Calculated properties

formula, space group, case, theory, remark, result, experiment
LuInI4, P2/c, -, r2SCAN meta-GGA, -, formation enthalpy -1.20 eV per atom, -
SrBiSbO6, P312, -, HSE06 hybrid DFT, -, computed band gap 3.35 eV, -
orthorhombic NbNi3, No. 59, -, GGA-PBE, -, cell volume per atom 12.4 Å³/atom, volume = 12.32 Å³/atom (diffraction)
orthorhombic NiAsP, No. 31, (110) slab, RPBE, -, C adsorption energy (RPBE) 3.44 eV; RPBE Ead(CH3) 0.33 eV; E_ads(C) − E_ads(CH3) (RPBE) 3.11 eV, -
Tl2PdSe2, Pbam, -, r²SCAN+rVV10, -, density ρ 8.82 g/cm^3; atomisation energy per atom 3.34 eV per atom; electronic DOS g(EF) 0.079 per eV per atom, -
cubic ordered TlIn0.5Ga0.5F3, No. 225, -, HSE06 hybrid DFT, -, computed minimum direct band gap 2.93 eV, -
"HfO2: polar orthorhombic HfO2 with 1 O, 1 Si, 1 Y and 1 H added, and 2 Hf removed, in charge state −2, structure 00f594", -, -, PBEsol, -, total energy change from the initial state -0.65 eV, -
Pd2Pb2Ge, I4/mmm, -, r²SCAN+rVV10, -, density ρ 11.36 g/cm^3; decomposition energy ΔEd (compound minus competing phases) 115 meV/atom; atomisation energy per atom 4.04 eV per atom; electronic DOS g(EF) 0.42 per eV per atom, -
tetragonal Th2Ge2Sb, No. 139, -, r²SCAN+rVV10, -, cell volume per atom 26.8 Å³/atom, -
cubic YScPd2, No. 225, -, r2SCAN meta-GGA, -, density ρ 7.31 g/cm^3; decomposition energy ΔEd (compound minus competing phases) 46 meV/atom; atomisation energy per atom 4.96 eV per atom; electronic DOS g(EF) 0.59 per eV per atom, -
NaH, Fm-3m, "ion: H, by: vacancy", the learned potential PET-MAD (on structures that it relaxed and DFT didn't), -, "Em for H vacancy migration (ML potential) 0.51 eV; activation energy for hydrogen migration in all three dimensions by the vacancy mechanism, from a machine-learned interatomic potential 0.51 eV", -
trigonal Be2AsI, No. 164, (11-20) slab, r²SCAN+rVV10, -, ionisation energy I at the semilocal level 3.88 eV; semilocal electron affinity χ = E_vac − EC 3.47 eV, -
"WS2 with 30% MoS2, doped with 10^19.5 cm⁻³ Nb, grown at 900 °C with anion share 1 and 10^−4 bar of hydrogen, annealed at 550 °C", -, -, HSE06 defect energies with mass action, "hydrogen from H2 or its compound with the anion, whichever gives it the lower chemical potential", log10 p (cm^-3) 18.37; dopant supersaturation -0.542 eV, -
orthorhombic Cu2Al, No. 63, (010) slab, RPBE, -, H adsorption energy (RPBE) 0.12 eV; RPBE Ead(CH3) 0.84 eV; E_ads(H) − E_ads(CH3) (RPBE) -0.71 eV, -
"Rh(111) at +2% strain, 180 °C", -, -, RPBE harmonic vibrations, -, ν(C–O) of atop CO 2023 cm⁻¹, -
hexagonal CsBa2PtAg5, No. 187, (0001) slab, r2SCAN meta-GGA, -, E_surf 0.32 J m⁻², -